Computed values

With DFT (PBEsol), we obtain for Pt5Si3 (Pbam) an atomic volume of 14.9 A^3/atom. Calculations on W2Ru3Ni (Cm) (+1.2% biaxial strain in the (100) plane) with DFT (PBEsol) yield an atomic volume of 14.0 A^3/atom. Calculations on Sc3C2 (R-3m) (at p = 5 GPa) with r2SCAN meta-GGA yield an atomic volume of 15.9 A^3/atom. Calculations on Hf2AgN3 (P-3m1) with PET-OMAD-S+D3(BJ) (machine-learned potential) yield an atomic volume of 12.1 A^3/atom. With DFT (PBEsol), we obtain for InTlPt4Hf4Sb2 (I-4) an atomic volume of 21.0 A^3/atom. Calculations on CaCoPtSi2 (I-4m2) with SevenNet-0 (machine-learned potential) yield an atomic volume of 16.2 A^3/atom. Calculations on SnPb3Se2Te2 (P4/mmm) ([110] axis strained uniaxially by +1.5%) with PET-OMat-S (machine-learned potential) yield an atomic volume of 32.6 A^3/atom. Calculations on PtCo3Fe3Mn (Pmm2) with MACE-MPA-0 (machine-learned potential) yield an atomic volume of 12.3 A^3/atom. Calculations on SmTi2AlN (P4/mmm) (at 1.5 GPa) with SevenNet-0 (machine-learned potential) yield an atomic volume of 17.2 A^3/atom. Calculations on Hg2TlKSb2 (P-3m1) with HSE06 hybrid DFT yield an atomic volume of 33.5 A^3/atom. Calculations on Ga3PtY4 (Imm2) with DFT (PBEsol) yield an atomic volume of 22.7 A^3/atom. Calculations on Pd8Ag (I4/mmm) (+3.6% biaxial strain in the (001) plane) with DFT (PBEsol) yield an atomic volume of 15.0 A^3/atom. With PET-MAD-S 1.6 (machine-learned potential), we obtain for InRuMg (Amm2) an atomic volume of 17.1 A^3/atom. Calculations on ZnLaCa (I4mm) ([100] axis strained uniaxially by -1.6%) with MACE-MPA-0 (machine-learned potential) yield an atomic volume of 30.8 A^3/atom. Calculations on FeNi3 (Pmmm) with r2SCAN+rVV10 yield an atomic volume of 10.7 A^3/atom. In the lab, FeNi3 (Pm-3m) shows a volume of 11.14 Å³/atom (diffraction). Calculations on Ca2YS3 (P-3m1) with HISS yield an atomic volume of 22.1 A^3/atom.